Calculated properties

InW3O9 (space group P6mm) by r²SCAN+U => m(W) 0.07 Bohr magnetons
IrCa₄O₆ (space group R-3c) by r2SCAN => m(Ir) 0.46 Bohr magnetons [experiment: ordered moment = 0.42 μB (for Ir, 4 K, neutron powder diffraction)]
PdCuF₄ (space group P2₁/c) by r²SCAN+rVV10 => m(Cu) 0.71 Bohr magnetons, m(Pd) 0.05 Bohr magnetons
VLuO₃ (space group Pnma) by r²SCAN+U => m(V) 1.52 Bohr magnetons [experiment: ordered moment = 1.18 μB (distorted perovskite, for V, 4.2 K, neutron diffraction)]